Simulation summary

With PBEsol, we obtain for the (100) surface of FeB in Cmcm (8.5 Å film) a work function of 4.7 eV. Experimentally, FeB (Pnma) has a work function of 3.6 eV. Calculations on C-site Si in Sc2CF2 in P-3m1, trigonal (dopant: Si, 12.5%) with HSE06+D3 yield a lattice constant a of 3.339 Å, a lattice constant c of 6.604 Å, a mean distance from the doped site to its 6 nearest neighbours of 2.484 Å and a change in volume per atom of 1.147 %. Calculations on the (100) face of InGaAs2 in P-4m2, tetragonal (d_slab = 14.5 Å) with AM05 yield an ionization energy of 4.7 eV. Calculations on Rh5In7 in I4mm with r²SCAN yield a lattice constant a of 8.691 Å and a lattice constant c of 6.257 Å. Calculations on β-gallium(II) sulfide with LDA yield a theoretical widest gap near the Fermi level of 1.463 eV and a theoretical gap between filled and empty levels of 1.463 eV. As measured, GaS (P63/mmc) has a band gap of 2.5 eV. Calculations on the (001) face of La2WN4 in Fddd, orthorhombic (d_slab = 16.4 Å) with r²SCAN yield an ionization energy of 5.1 eV. Calculations on a neutral O interstitial defect in Mo6PtAl in P-4m2, tetragonal (vs. pure elements, 32 atoms/cell) with HSE06 (remark: doubtful: it includes the strain energy of another functional's geometry) yield a formation energy of 0.1 eV. With MGGAC, we obtain for a free-standing 2D crystal of HfZr3S8 in P2/m, monoclinic (number of layers: 2) a theoretical band gap of 1.8 eV. Calculations on Zn-site Ga in BeZn3S4 in P-43m, cubic (substituted fraction x = 1/12) with r2SCAN+rVV10 yield a theoretical widest gap near the Fermi level of 2.372 eV and a theoretical gap between filled and empty levels of 0.142 eV. Calculations on a film with its surfaces parallel to the (110) planes of RbK4F5 (approx. thickness: 11 Å, orientation: {321} (parent cubic basis), substitution: Na for outermost K) with HSE06 yield a theoretical band gap of 6.2 eV. Calculations on a neutral Si interstitial in Pt7ZnSi2 in I4/mmm (30-atom cell) with optB88-vdW yield a density of states within about 0.4 eV of the Fermi level of 0.379 states/eV per atom. Calculations on LaCrO3 (lanthanum chromite) in R-3c, rhombohedral with MACE-MPA-0 (machine-learned potential) (remark: not the ground state) yield a volume of 12 Å³ per atom. In the lab, it shows a volume of 11.79 Å³/atom (diffraction). With SG4, we obtain for Ti3Ru3Ir2PtSn3 in Imm2, orthorhombic a density of states within about 0.4 eV of the Fermi level of 0.373 states/eV per atom and an energy of mixing from TiRuIrSn and TiRuPtSn in the I-4m2 structure of -1.089 meV/atom. With HSE06, we obtain for Sn-site Al in Cs2SrSn2S4 in C2/m, monoclinic (substituted fraction x = 1/6) (remark: doubtful: it includes the strain energy of another functional's geometry) a substitution energy of -0.5 eV. With r²SCAN, we obtain for B-site Pt (site 2 of 4) in beta-B3Si (substituted fraction x = 1/24) a substitution energy of 4.0 eV. With optPBE-vdW, we obtain for Ag2CdSnS2Se2 in P1, triclinic a volume of 27 Å³ per atom.